Hf2ZrAl in No. 123 | DFT-r2SCAN | ρλ figure of merit for basal-plane transport 14.84 10⁻¹⁶ Ω m² | c-axis resistivity–mean free path product 12.85 10⁻¹⁶ Ω m²
HfGeSe in No. 129 | PET-OMAD-S (machine-learned potential) | shear modulus (VRH average) 68.17 GPa | modulus of elasticity (Hill average) 170.4 GPa | single-crystal elastic constant C11 184.0 GPa | single-crystal elastic constant C12 89.07 GPa | single-crystal elastic constant C13 70.46 GPa | single-crystal elastic constant C33 193.1 GPa
B2Al2N3As in No. 25 | SevenNet-l3i5 (machine-learned potential) (remark: doubtful: it relaxed to a cell whose proportions differ from the given one's by over 8%; without LO-TO splitting) | highest Γ-point phonon frequency 919 cm^-1
VCrIr3Mn3 in No. 187, [11-20] axis strained uniaxially by +1% | HISS (remark: doubtful: the cells may differ in a second way, such as a distortion that only some of them made, so their differences needn't come from the stated change) | average volume per atom 12 Å^3/atom
Mn5As in Cmmm, on the lattice of Co5As | PBEsol+DMFT | maximum long-time d-shell magnetic moment in the paramagnetic phase 2.095 Bohr magnetons | largest instantaneous d-shell moment m_inst 2.654 Bohr magnetons
ordered PbSe0.25Te0.75 in No. 65 | DFT-r2SCAN | average volume per atom 34 Å^3/atom
MgGeO3 in No. 11, (001) biaxial strain, ε = +3.6% | SevenNet-0+D3(BJ) (machine-learned potential) (remark: without LO-TO splitting) | highest Γ-point phonon frequency 799 cm^-1; vs lab value: unstrained MgGeO3 (R-3): highest zone-centre phonon = 719 cm⁻¹ (powder, 293 K, Raman spectroscopy)
SnSi5 in No. 119, P = 1.5 GPa | DFT-PBEsol (remark: doubtful: the gap is so narrow that the bands may be crossed or inverted) | computed band gap E_g 0.1 eV
ordered Ti0.5Hf0.5 in No. 51 | PBEsol+DMFT | maximum long-time d-shell magnetic moment in the paramagnetic phase 0.140 Bohr magnetons | largest instantaneous d-shell moment m_inst 1.639 Bohr magnetons | effective mass enhancement 1.131
ordered HgBr0.25Cl1.25I0.5 in No. 42 | HSE06+D3(BJ) (remark: doubtful: it relaxed to a cell whose proportions differ from the given one's by over 8%) | m_h* (harmonic average over directions) 1.350 m_0 | maximum zone-centre vibrational frequency of the computational cell 264.3 cm^-1 | energy relative to the composition-weighted average of Hg2Br3I and Hg2Cl3I in their Pmm2 forms 3.084 meV per atom
YAl2B2N5 in No. 44 | DFT-PBEsol (remark: without LO-TO splitting) | highest Γ-point phonon frequency 907 cm^-1
C54 TiSi2 in Fddd | DFT-r2SCAN | first-shell Ti bond distance (max.) 2.777 Å
ordered Ga0.5Al0.5P in No. 115, [100] axis strained uniaxially by +3% | DFT-PBEsol | average volume per atom 21 Å^3/atom
Zr4CuAg in No. 123 | DFT-PBEsol | single-crystal elastic constant C33 145.4 GPa | single-crystal elastic constant C44 68.82 GPa | directionally averaged bare plasma frequency 3.355 eV | free-carrier plasma energy in the ab plane 3.430 eV | ħω_p,c 3.198 eV | direction-averaged ρλ 17.15 10⁻¹⁶ Ω m²
Mo3Al5 in No. 42 | DFT-PBEsol (remark: doubtful: it relaxed to a cell whose proportions differ from the given one's by over 8%; without LO-TO splitting) | highest Γ-point phonon frequency 358 cm^-1
In5BiS2Se2Te5 in Cm | r2SCAN+D3(BJ) | average volume per atom 30 Å^3/atom